First-principles data

Calculations on the (100) surface of CaCo2P2 (space group I4/mmm) (5.7 Å film) with LDA yield an E_vac − EF of 4.17 eV. Calculations on an indium dopant on a zinc site (InZn) (7-fold site) in SrHfZn4Sb4 (space group P2/m, monoclinic) (with 25% indium) with RPBE yield a DOS near EF (about ±0.4 eV) of 0.381 states/eV per atom. With GGA-PBE, we obtain for Ag3CuI4 (space group P-43m) a ρ of 5.441 g/cm³, an avg. NN distance rNN of 2.730 Å, an a-axis length of 6.488 Å and an Ag–neighbour distance averaged over the 4 closest atoms of 2.867 Å. With GGA-PBEsol, we obtain for the VPt3(111) surface (space group Pm-3m, cubic) (4.5 Å thick film) a net magnetization of 0.03 μ_B/atom. With PW91, we obtain for a neutral oxygen interstitial defect (O_i) in ordered Sc0.8In0.2N (space group R-3m, rhombohedral) (30-atom cell, μi = μi(pure element)) (remark: doubtful: it includes the strain energy of another functional's geometry) a formation energy of 0.33 eV. With r²SCAN, we obtain for BaCl2 (space group P-62m) a volume per atom of 29.4 A^3/atom. Experiment gives BaCl2 (Fm-3m) a volume of 32.95 Å³/atom (diffraction). Calculations on ScNbCo2Sb2 (space group R3m) with GGA-PBE (remark: doubtful: it includes the strain energy of another functional's geometry) yield a formation energy per atom of -0.58 eV per atom. Calculations on Cr3Si-type Mo3Al with GGA-PBE yield a DOS near EF (about ±0.4 eV) of 0.430 states/eV per atom. Calculations on AgSe3 (space group Im-3m, cubic) with r2SCAN+D4 (remark: doubtful) yield a DOS near EF (about ±0.4 eV) of 0.493 states/eV per atom. Calculations on a 2D slab of indium monoselenide (space group R3m, rhombohedral) (3-layer slab) with LDA yield a valence band maximum below the vacuum level of 5.59 eV. Calculations on a 2D slab of tantalum diselenide with GGA-PBE yield an E_vac − EF of 5.39 eV. Calculations on Bi substituting for Sn in SrSnN2 (space group P4/nmm) (1 in 8) with PET-OMat-S (machine-learned potential) yield an energy of substitution of 2.15 eV. Calculations on the bronze-phase titania(001) surface (12.5 Å thick film) with r²SCAN yield an electron affinity (EA) of 4.27 eV. Measurements on TiO2 (phase not stated) find an electron affinity of 4.1 eV (from conduction band minimum versus vacuum). With GGA-PBE, we obtain for the InGaMgO4(11-20) surface (space group R3m, rhombohedral) (5.1 Å thick film) a surface energy of 1.12 J/m^2. Calculations on LaYSc2O6 (space group I-42m, tetragonal) with GGA-PBEsol yield a volume per atom of 12.6 A^3/atom. Calculations on an indium dopant on a zinc site (InZn) in zinc tin arsenide (space group P-4m2, tetragonal) (on 1 of 8 sublattice sites) with GGA-PBE yield an a-axis length of 4.255 Å, a lattice constant c of 5.937 Å, an average distance from the dopant site to its 4 nearest neighbors of 2.668 Å and a change in cell volume per atom of 2.402 %.